Q: What does r²SCAN+rVV10 give for K2PrSbS4 (10-1) (P-1, #2)?
A: The surface energy is 0.4 J/m².

Task: estimate the DFT-r2SCAN result for Ni3Ge2 (P-6m2, #187).
Answer: calculated band gap 0.0 eV

Task: estimate the DFT-r2SCAN result for GaAl3As4 (I-42m, #121).
Answer: net moment 0.0 μB per atom

Task: estimate the DFT-r2SCAN result for ZrTiN2 (R-3m, #166).
Answer: density 6.43 g/cm³, cohesive energy 6.87 eV/atom and states at Fermi level 0.39 per eV per atom

Q: What does DFT-r2SCAN give for Ga4As3P (P-43m)?
A: The lattice thermal conductivity along a at 300 K by the Boltzmann equation in r2SCAN is 38.24 W/(m K), the lattice thermal conductivity along b at 300 K by the Boltzmann equation in r2SCAN is 38.24 W/(m K), the lattice thermal conductivity along c at 300 K by the Boltzmann equation in r2SCAN is 38.24 W/(m K), the free path beyond which half of the heat is carried at 300 K by the Boltzmann equation in r2SCAN is 350.3 nm, the mean lattice thermal conductivity with one isotope of each element at 300 K by the Boltzmann equation in r2SCAN is 38.98 W/(m K) and the share of the heat-carrying phonons' scattering that is by four-phonon collisions at 300 K by the Boltzmann equation in r2SCAN is 8.9 %.

Task: estimate the DFT-r2SCAN result for Pd8Pt2Ga (112) (C2/m, #12).
Answer: work function 5.2 eV

Q: What does r²SCAN+rVV10 give for Cs4BeBi2 (R-3m, #166) (remark: with spin-orbit coupling)?
A: The energy above competing phases is 53 meV/atom.

Task: estimate the r²SCAN+rVV10 result for SnCl2 (P-3m1).
Answer: density 3.55 g/cm³ and cohesive energy 3.15 eV/atom
As measured, SnCl2 (Pnma) has a density of 3.9 g/cm³ (298 K) and a cohesive energy of 870.6 kJ/mol (enthalpy of atomisation at 298.15 K).

Q: What does r²SCAN+rVV10 give for fluoborite (Mg3(BO3)F3)?
A: The density is 3.05 g/cm³, the energy above competing phases is -18 meV/atom and the cohesive energy is 5.68 eV/atom.
Measurements on it find a density of 2.98 g/cm³ (fluoborite, natural mineral).

Q: What does DFT-r2SCAN give for TlIn8Pb2 (I4/mmm, #139)?
A: The states at Fermi level is 0.447 per eV per atom.

Q: What does DFT-r2SCAN give for Tl3BiF6 (P21/c, #14)?
A: The energy of formation is -2.1 eV per atom.

Q: What does a learned potential, on a structure that the potential relaxed and DFT didn't give for GaSi2 (R-3m, #166)?
A: The volume by a learned potential, on a structure that it relaxed and DFT didn't is 20.77 Å³ per atom, the formation energy by a learned potential, on a structure that it relaxed and DFT didn't is 0.105 eV per atom and the energy above rivals by a learned potential, on a structure that it relaxed and DFT didn't is 105 meV per atom.

Task: estimate the DFT-r2SCAN result for ThRu3Si2 (P63/mcm, #193).
Answer: volume 16 Å³ per atom

Q: What does r²SCAN+rVV10 give for TlYSe4 (I4/mcm, #140)?
A: The volume is 27 Å³ per atom.

Task: estimate the DFT-HSE06 result for CdTe.
Answer: volume 36 Å³ per atom
In the lab, it shows a volume of 34.01 Å³/atom (diffraction).

Task: estimate the DFT-r2SCAN result for Ca2Al3C4 (C2/m, #12).
Answer: bulk modulus 112 GPa

Q: What does Boltzmann equation in r²SCAN+U give for NiTiSi2O7 (P1, #1) (temperature: 300) (remark: without scattering by spins)?
A: The mean lattice thermal conductivity at 300 K by the Boltzmann equation in r2SCAN+U is 5.61 W/(m K), the lattice thermal conductivity in r2SCAN+U at 300 K in the worst direction is 4.90 W/(m K) and the ratio of the best direction's lattice thermal conductivity to the worst's at 300 K by the Boltzmann equation in r2SCAN+U is 1.28.

Q: What does DFT-r2SCAN give for AgO (Pm-3n, #223)?
A: The density is 7.91 g/cm³, the energy above competing phases is 37 meV/atom, the cohesive energy is 2.97 eV/atom and the states at Fermi level is 0.66 per eV per atom.
In experiments on AgO (P21/c), the density is 7.5 g/cm³ (298 K).

Q: What does Boltzmann equation in PET-MAD, on a structure that the potential relaxed and DFT didn't give for AgCu2Pt4B3S10 (P2221) (temperature: 300)?
A: The mean lattice thermal conductivity at 300 K by the Boltzmann equation in a learned potential is 8.48 W/(m K), the lattice thermal conductivity in its best direction at 300 K by the Boltzmann equation in a learned potential is 10.85 W/(m K), the lattice thermal conductivity in its worst direction at 300 K by the Boltzmann equation in a learned potential is 4.26 W/(m K), the ratio of the best direction's lattice thermal conductivity to the worst's at 300 K by the Boltzmann equation in a learned potential is 2.55, the mean lattice thermal conductivity with one isotope of each element at 300 K by the Boltzmann equation in a learned potential is 8.65 W/(m K) and the mean width of the phonons, as a share of their frequency, at 300 K by the Boltzmann equation in a learned potential is 1.32 %.

Task: estimate the DFT-r2SCAN result for Li2CuVS4 (Pma2).
Answer: volume 23 Å³ per atom

Q: What does DFT-r2SCAN give for Sr2Al3 (Fdd2, #43)?
A: The net moment is 0.0 μB per atom.

Task: estimate the DFT-r2SCAN result for SrCaNi2H6 (P4/nmm, #129).
Answer: density 4.48 g/cm³, energy above competing phases 17 meV/atom, cohesive energy 3.20 eV/atom and states at Fermi level 0.18 per eV per atom

Q: What does DFT-r2SCAN give for HfZr2O3 (P-62m)?
A: The volume is 13 Å³ per atom.

Task: estimate the G0W0@HSE06 result for Be4Pd2Se5S (P-4m2) (start: HSE06).
Answer: least direct gap by G0W0 from HSE06 1.97 eV and excess of the least direct gap over the band gap by G0W0 from HSE06 0.00 eV